Simulation summary

crystal  symmetry  case  method  result  experiment
chalcopyrite silver aluminum disulfide  I4̄2d, #122  -  r2SCAN+rVV10  net magnetic moment μ 0.00 μB per atom  -
triclinic V₄Si₂O₁₁  P1, #1  -  r2SCAN+U  crystal density 4.14 g/cm^3  -
SrTi2Sb2O  P4/mmm  -  DFT-r2SCAN  mean atomic volume 22.2 Å³ per atom  -
tetragonal Mn₂SnO₆  P4₂/mnm, #136  -  r2SCAN+rVV10  calculated VBM–CBM gap 1.20 eV  -
Na3Zr2Sn2N5  R3m  -  DFT-r2SCAN  calculated VBM–CBM gap 1.38 eV  -
hexagonal Re₃OsN  P6̄m2, #187  -  DFT-r2SCAN  mean atomic volume 12.6 Å³ per atom  -
monoclinic Sr₃BiO₃I₃  P2₁/m, #11  -  DFT-HSE06  calculated VBM–CBM gap 4.87 eV  -
tetragonal HgF (mercury(I) fluoride)  I4/mmm, #139  -  DFT-r2SCAN  bulk modulus B 46 GPa  -
orthorhombic BeCO₃ (beryllium carbonate)  Pna2₁, #33  -  PBE0  calculated VBM–CBM gap 8.75 eV  -
BaAgF4  Cmc21  -  DFT-r2SCAN  largest local moment 0.43 Bohr magnetons; Js 0.00 T; energy gain of the FM state over the most stable alternative spin configuration -66 meV per magnetic atom  -
rhombohedral Ba₄CaTc₃O₁₂  R3̄m, #166  element: Tc  PBEsol+U+V (U and V by linear response)  energy gap at the PBEsol+U+V level 1.42 eV  -
Ba2Ca2As2Te  R-3m  -  G0W0 from r2SCAN (with r2SCAN's spin-orbit coupling added)  calculated G0W0+SOC direct band gap 2.74 eV; calculated Eg,dir − Eg (G0W0+SOC) 0.25 eV  -
tetragonal RbMgSb  P4/nmm, #129  -  r2SCAN+rVV10  mean atomic volume 33.4 Å³ per atom  -
cubic Ta₃Pb  Pm3̄n, #223  -  DFT-r2SCAN  formation enthalpy 0.21 eV/atom  -
tetragonal LiMn(O₂)(PO₄)  P4₂/m, #84  -  r2SCAN+U  largest local moment 2.67 Bohr magnetons; Js 0.00 T; energy gain of the FM state over the most stable alternative spin configuration -19 meV per magnetic atom  -
rhombohedral LaLuN₂  R3̄m, #166  -  DFT-r2SCAN  net magnetic moment μ 0.00 μB per atom  -
orthorhombic RaCd₂As₂  Pnma, #62  -  r2SCAN+rVV10  calculated VBM–CBM gap 0.29 eV  -
orthorhombic TlCl (thallous chloride)  Cmcm, #63  -  HSE06+D3  calculated VBM–CBM gap 3.08 eV  TlCl (cubic, Pm-3m): band gap = 3.2 eV
monoclinic Li₃SiBO₅  P2₁, #4  -  DFT-r2SCAN  formation enthalpy -2.63 eV/atom  -
tetragonal LaTaO₄ (lanthanum orthotantalate)  I4₁/a, #88  -  DFT-r2SCAN  formation enthalpy -3.51 eV/atom  -
BeB2O4  I-4  -  DFT-r2SCAN  crystal density 3.25 g/cm^3; formation energy ΔEcp relative to the most competing phases 62 meV atom⁻¹; E_coh 6.58 eV/atom  -
cubic NaCu₆O₈  Fm3̄m, #225  -  DFT-r2SCAN  mean atomic volume 12.3 Å³ per atom  -
rhombohedral lanthanum cobalt oxide  -  nonmagnetic calculation  r2SCAN+U  mean atomic volume 11.0 Å³ per atom  LaCoO3 (Pm-3m): volume = 11.15 Å³/atom (diffraction)
rhombohedral GaF₃ (gallium trifluoride)  R3̄c, #167  -  DFT-PBE  mean atomic volume 12.5 Å³ per atom  volume = 11.77 Å³/atom (293 K, diffraction)
tetragonal MnF₃ (manganese trifluoride)  I4₁22, #98  -  r2SCAN+U  mean atomic volume 19.8 Å³ per atom  MnF3 (C2/c): volume = 12.55 Å³/atom (diffraction)
Ti2Mo3As4  C2/m  -  DFT-r2SCAN  formation enthalpy -0.60 eV/atom  -
triclinic CrWO₄  P1̄, #2  -  DFT-PBE  mean atomic volume 10.6 Å³ per atom  -
CsBiCl6  R-3  -  r2SCAN+rVV10  crystal density 3.88 g/cm^3; formation energy ΔEcp relative to the most competing phases 82 meV atom⁻¹; E_coh 2.62 eV/atom  -
monoclinic TiV₂Ni₄Pt₃  Cm, #8  -  DFT-r2SCAN  formation enthalpy -0.50 eV/atom  -
orthorhombic Li₄Ba₃As₄  Immm, #71  -  DFT-HSE06  calculated VBM–CBM gap 0.53 eV  -
Mn2Ag15O3  P-3m1  -  DFT-r2SCAN  crystal density 9.39 g/cm^3; formation energy ΔEcp relative to the most competing phases 58 meV atom⁻¹; E_coh 3.36 eV/atom; Fermi-level density of states 0.25 per eV per atom  -
GeO2  I-4m2  -  DFT-PBE  formation enthalpy -1.55 eV/atom  GeO2 (phase not stated): formation enthalpy = -538 kJ/mol (298 K)